First-principles data

[r²SCAN+rVV10, at 300 K with vibrations] rhombohedral P: V(300 K) from r2SCAN with phonon contributions = 16.01 A^3/atom [experimental value: P (Cmce): volume = 19.03 Å³/atom (293 K, diffraction)]
[r²SCAN, at 300 K with vibrations] Cs2KFeF6 in Fm-3m: V(300 K) from r2SCAN with phonon contributions = 18.96 A^3/atom
[r²SCAN, at 300 K with vibrations] Sc3Se2S2 in C2/m: V(300 K) from r2SCAN with phonon contributions = 21.56 A^3/atom
[r²SCAN, at 300 K with vibrations] Nb₃ScO₆ in No. 182: V(300 K) from r2SCAN with phonon contributions = 11.99 A^3/atom
[r²SCAN+rVV10, at 300 K with vibrations] tungstenite (WS₂) in No. 194: V(300 K) from r2SCAN with phonon contributions = 18.26 A^3/atom [experimental value: volume = 17.68 Å³/atom (diffraction)]
[r²SCAN, at 300 K with vibrations] Mg₂SiO₄ in No. 122: V(300 K) from r2SCAN with phonon contributions = 11.11 A^3/atom [experimental value: Mg2SiO4 (Pnma): volume = 10.37 Å³/atom (diffraction)]
[r²SCAN, at 300 K with vibrations] BiSrNa in No. 189: V(300 K) from r2SCAN with phonon contributions = 34.20 A^3/atom
[r²SCAN, at 300 K with vibrations] ZnAg₄ in No. 87: V(300 K) from r2SCAN with phonon contributions = 16.99 A^3/atom